{"compound": "Ru-Cu-Al compound RuCu3Al6", "space_group": "P3m1", "system": "iron-on-aluminum substitution (Fe_Al) (site 3 of 6), 1 out of 24", "method": "DFT-PBEsol", "ΔE_sub [eV]": 1.67}
{"compound": "manganese cobalt germanide (MnCo4Ge6)", "space_group": "I-42m", "system": "(001) slab, d_slab = 4.3 Å", "method": "hybrid DFT (HSE06)", "calculated energy gap [eV]": 0.00}
{"compound": "Mn-Ag compound MnAg8", "space_group": "I4/mmm", "method": "DFT-PBEsol", "mean atomic volume [Å³/atom]": 16.4}
{"compound": "palladium boride (Pd2B)", "space_group": "Pnnm", "system": "(010) slab, d_slab = 12.7 Å", "method": "r2SCAN+SOC", "remark": "doubtful: it includes the strain energy of another functional's geometry", "surface energy per unit area [J m⁻²]": 1.71}
{"compound": "AgAlGeSe4", "space_group": "I-4", "system": "neutral silver on the germanium site (Ag_Ge), calculated in a cell of 35 atoms", "method": "DFT (r2SCAN)", "total magnetic moment per cell [Bohr magnetons]": 1.069, "largest local magnetic moment (spin contribution) [Bohr magnetons]": 0.117}
{"compound": "cobalt selenide (Co2Se3)", "space_group": "R-3c", "system": "(0001) slab, d_slab = 5.2 Å", "method": "DFT (r2SCAN)", "remark": "doubtful", "surface energy per unit area [J m⁻²]": 0.59}
{"compound": "rubidium manganese hydride (Rb3MnH5)", "space_group": "I4/mcm", "method": "DFT (r2SCAN)", "remark": "not the ground state", "lattice constant a [Å]": 7.910, "lattice parameter c [Å]": 12.04}
{"compound": "CdSn2O2Br2", "system": "sheet", "method": "DFT-PBEsol", "ionization energy [eV]": 5.81}
{"compound": "KH", "space_group": "Fm-3m", "lab value": "bulk modulus 15.6 GPa (powder, high-pressure X-ray diffraction)", "method": "DFT (LDA)", "bulk elastic modulus [GPa]": 18}
{"compound": "As5Ga4In2P", "space_group": "Cm", "system": "neutral arsenic vacancy (V_As) (site 3 of 5), calculated in a cell of 36 atoms", "method": "r2SCAN0", "calculated electronic gap between occupied and empty levels [eV]": 0.000}
{"compound": "rubidium platinum oxide (Rb3PtO4)", "space_group": "I4/mmm", "system": "neutral oxygen vacancy (V_O), supercell size: 32 atoms, reference: pure elements", "method": "hybrid DFT (HSE06)", "remark": "doubtful: it includes the strain energy of another functional's geometry", "energy of formation [eV]": -1.34}
{"compound": "AsCSc3", "space_group": "Cmcm", "method": "PET-OMat-S (machine-learned potential)", "frequency of the lowest Γ-point optical mode (negative values denote imaginary frequencies) [cm^-1]": 125.8}